Simulation summary

Pb substituting for Zn in pyrite-type O2Zn (1/16 substitution) was studied in r²SCAN+rVV10, where its substitution energy E_sub equals 2.18 eV.
PbSSeSn [P21/m] was studied in r²SCAN+rVV10, where its calculated largest energy gap near the Fermi level equals 0.631 eV and its calculated energy gap between occupied and unoccupied states equals 0.631 eV.
Within DFT (LDA), PdPt3Se8 [R-3] is found to have an E_form of -0.27 eV per atom.
Within DFT (r2SCAN), the (10-11) surface of Yb5Si3 [P63/mcm] (7.1 Å film) (remark: doubtful: the cells may differ in a second way, such as a distortion that only some of them made, so their differences needn't come from the stated change) is found to have a γ_surf of 1.08 J m⁻².
Within OFR2, AlNb6Sn [Pm-3] (remark: doubtful: the cell and its end members may not have kept one structure) is found to have an alloy formation enthalpy from the Pm-3n parent compounds Nb3Al and Nb3Sn of 5.852 meV/atom.
B4Gd [P4/mbm] was studied in MS-PBEl, where its DOS within ~0.4 eV of EF equals 0.131 states/eV per atom, its spin polarization P close to the Fermi level equals -18.74 % and its maximum site-projected spin moment equals 6.819 Bohr magnetons. In the lab, B4Gd (P4/mbm) shows an ordered moment of 7.14 μB (for Gd, give or take 0.17, at 2.2 K, by spherical neutron polarimetry, on a single crystal).
The (101) surface plane of BaFe2O6Sr2 [I4/mmm] (3.8 Å slab) was studied in DFT (PBEsol) (remark: not the ground state), where its net spin moment equals 0.91 μB per atom.
Within CAM-B3LYP, KNb3O9Rb2 [P3m1] (remark: doubtful: it includes the strain energy of another functional's geometry) is found to have an alloy formation enthalpy from the R3m parent compounds KNbO3 and RbNbO3 of 2.705 meV/atom.
Within hybrid DFT (HSE06), the (110) surface plane of Cu2PdY3 [P4/mmm] (9.7 Å slab) (remark: doubtful: it includes the strain energy of another functional's geometry) is found to have a γ_surf of 1.05 J m⁻².
AuSbSnTe3 [P21/m] was studied in DFT (PBEsol), where its unit cell dimension a equals 8.316 Å, its unit-cell edge length b equals 4.284 Å, its c equals 9.899 Å, its crystallographic density Dx equals 7.850 g/cm^3, its average nearest-neighbor distance equals 2.889 Å and its ∠(a, c) of the conventional cell equals 100.3 °.
Within DFT (PBEsol), ordered SnTe0.75Se0.25 [Pm-3m] (remark: doubtful: the cell and its end members may not have kept one structure) is found to have an alloy formation enthalpy from the Fm-3m parent compounds SnTe and SnSe of 22.93 meV/atom.
Within hybrid DFT (HSE06), As substituting for Zn (site 2 of 2) in 4H-ZnS [P63mc] (1 in 16) is found to have a substitution energy E_sub of 4.49 eV.